DFT results

| crystal | space group | case | experimental value | method | remark | result |
|---|---|---|---|---|---|---|
| η2-AlCu | C2/m, no. 12 | +1.6% biaxial strain in the (100) plane | - | PBE | - | longest distance from Al to its first shell of neighbours 3.107 Å; strain normal to the (100) plane -1.034 % |
| Ba2SrZr3O9 | P4/mmm, no. 123 | - | - | PBEsol | - | formation energy -3.40 eV/atom |
| NbMoN2 | Imm2, no. 44 | - | - | PBE | - | density of states within about 0.2 eV of the Fermi level 0.372 states/eV per atom |
| Ga6SbAs5 | P3m1, no. 156 | +4.5% biaxial strain in the (11-20) plane | - | PBEsol | - | volume 25.6 Å³/atom |
| SrZrCo4Ge4 | C2/m | - | - | PBE | - | density of states within about 0.2 eV of the Fermi level 0.654 states/eV per atom |
| NiSc | Pm-3m, no. 221 | -3% biaxial strain in the (001) plane | - | PBEsol | doubtful: the k-mesh, or the interpolation on it, may be too coarse | density of states within about 0.2 eV of the Fermi level 0.643 states/eV per atom |
| rock-salt HfN | Fm-3m | -1.5% biaxial strain in the (001) plane | unstrained HfN (Fm-3m): volume = 11.53 Å³/atom (diffraction) | PBE | - | volume 11.5 Å³/atom |
| anatase-type zirconia | - | - | ZrO2 (P21/c): volume = 11.70 Å³/atom (diffraction) | PET-OMat-S+D3(BJ) (machine-learned potential) | - | volume 14.4 Å³/atom |
| In5P2As3 | Imm2, no. 44 | +1% biaxial strain in the (010) plane | - | GFN1-xTB (tight binding) | - | energy relative to the unstrained cell 1.481 meV/atom; mean in-plane stress, positive in tension 0.857 GPa |
| rock-salt sodium fluoride | - | +1.5% shear strain between [001] and [110] | unstrained NaF (rock-salt, Fm-3m): band gap = 12.0 eV (approximate) | GW (G0W0 from PBE) | - | theoretical band gap 10.26 eV |
| Fe2AlB2 | Cmmm | -1.6% biaxial strain in the (001) plane | - | MACE-MPA-0 (machine-learned potential) | - | energy relative to the unstrained cell 6.336 meV/atom; mean in-plane stress, positive in tension -7.622 GPa |
| alpha-gallium nitride | - | - | volume = 11.52 Å³/atom (diffraction) | PBE | - | volume 11.9 Å³/atom |
| Cr8PdSi2Sb4 | I-42m, no. 121 | - | - | PBE | - | formation energy 0.03 eV/atom |
| CoWP | Pnma | +1% uniaxial strain along [010] | - | PW91 | - | theoretical band gap 0.00 eV |
| potassium nitrate-IV | - | +1% biaxial strain in the (001) plane | - | LDA | - | energy relative to the unstrained cell 0.046 meV/atom; mean in-plane stress, positive in tension 0.370 GPa |
| vanadyl molybdate (VMoO5) | - | 2D sheet | - | HSE03 | doubtful | largest spin moment on one atom 0.643 μB |
| BaSrCd4Sb4 | P2/m | - | - | PBE | - | mean distance from the Sr site to its 6 nearest neighbours 3.435 Å |
| Nb4CN3 | P-3m1, no. 164 | +0.5% uniaxial strain along [0001] | - | PBEsol | - | volume 10.8 Å³/atom |
| PrZnPO | R-3m | on the lattice of GdZnPO | - | PBEsol | - | magnetic moment 0.50 μB/atom |
| Ga4AlAs5 | Imm2 | - | - | PBEsol | - | longest distance from Ga to its first shell of neighbours 2.468 Å |
| cubic CuRh2O4 | - | -0.75% uniaxial strain along [110] | CuRh2O4 (I41/amd): ordered moment = 0.56 μB (for Cu, reduced by quantum fluctuations, at 4 K, by neutron diffraction, on a powder) | PBEsol | - | largest spin moment on one atom 0.226 μB; energy relative to the unstrained cell 0.173 meV/atom |
| VTiCN | P4/mmm, no. 123 | - | - | PBEsol | - | lattice constant a 2.965 Å; lattice constant c 4.142 Å; density 5.694 g/cm³; mean distance to the nearest neighbour 2.071 Å; shortest distance from C to its first shell of neighbours 2.071 Å; longest distance from C to its first shell of neighbours 2.096 Å |
| ScTaAl2As2 | F222, no. 22 | - | - | PBE+SOC | - | density of states within about 0.2 eV of the Fermi level 0.436 states/eV per atom |
| WAlN2 | P3m1, no. 156 | +1.5% biaxial strain in the (0001) plane | - | PBE | - | volume 11.5 Å³/atom |